DFT results

HISS run on W2MoCo3 (Pmm2, no. 25), (010) plane strained biaxially by +2.4% finished: calculated band gap = 0.0 eV
HSE06 run on Ta2MoSi2C5 (P3m1) finished: calculated band gap = 0.0 eV
HISS run on vanadium (Im-3m, no. 229), +1.5% uniaxial strain parallel to [111] finished: calculated band gap = 0.0 eV [measured: unstrained V (Im-3m): band gap = 0 eV (a metal, no gap)]
r2SCAN run on SrFeCr2O8 (P-3m1, no. 164), -1% uniaxial strain parallel to [11-20] finished: calculated band gap = 0.0 eV
PBEsol run on Ir4AgCu (Amm2, no. 38), -1.2% uniaxial strain parallel to [010] finished: calculated band gap = 0.0 eV
HSE06 run on BaCaBiBr (R-3m, no. 166) finished: calculated band gap = 2.5 eV
r2SCAN0 run on Cs2Zn2SbP (P-6m2, no. 187), P-6m2 ordered phase, 0% dissimilar pairs finished: calculated band gap = 1.2 eV
rVV10 run on Ti8CoIr (P2_1/m, no. 11) finished: calculated band gap = 0.0 eV
rev-vdW-DF2+SOC run on Mn3PtNi2 (Pmma, no. 51) finished: calculated band gap = 0.0 eV
GW (G0W0 from HSE06) run on C6H16O14 (P-1, no. 2), P = 1 GPa finished: calculated band gap = 8.6 eV
PBEsol run on Mn2PdNiSb2 (R3m, no. 160) finished: calculated band gap = 0.0 eV
vdW-DF2 run on SrCaMg4Al4N8 (P1, no. 1), (001) plane strained biaxially by +0.75% finished: calculated band gap = 2.3 eV
HSE06+D3 run on C3H4I2O2 (P2_1/c, no. 14), P = 0.5 GPa finished: calculated band gap = 3.9 eV
HSE06 run on I-copper tungsten sulfide finished: calculated band gap = 2.1 eV [measured: band gap = 2.1 eV (powder, diffuse reflectance)]
HSE06 run on MnPd2Ga (Fm-3m, no. 225) finished: calculated band gap = 0.0 eV
mTASK run on rutile-type palladium(II) fluoride (P4_2/mnm, no. 136) (remark: doubtful: a missing or small moment may come from starting with too little spin, or none) finished: calculated band gap = 0.0 eV
r2SCAN run on LaYMn4Si4 (Cmmm, no. 65) finished: calculated band gap = 0.0 eV
LDA run on Ti3Cu4 (I4/mmm, no. 139), (001) plane strained biaxially by +1.2% finished: calculated band gap = 0.0 eV
HSE06 run on MoWIr4Ga2 (P4/mmm) finished: calculated band gap = 0.0 eV
HSE06 run on calcium zinc oxysulfide (P6_3mc, no. 186) finished: calculated band gap = 4.1 eV [measured: band gap = 3.7 eV (experimental value quoted from Sambrook et al. 2007)]
r2SCAN0 run on CuAgC4N6 (Amm2, no. 38) finished: calculated band gap = 4.6 eV
HISS run on MnFeRhGe (F-43m, no. 216), -2.4% (111) biaxial strain, out-of-plane dimension fixed finished: calculated band gap = 0.0 eV
DD-r2SCANH run on C3I3N3 (R-3c, no. 167), P = 4.5 GPa finished: calculated band gap = 3.7 eV
PBE0 run on LuTaS4 (P2/c, no. 13) finished: calculated band gap = 2.4 eV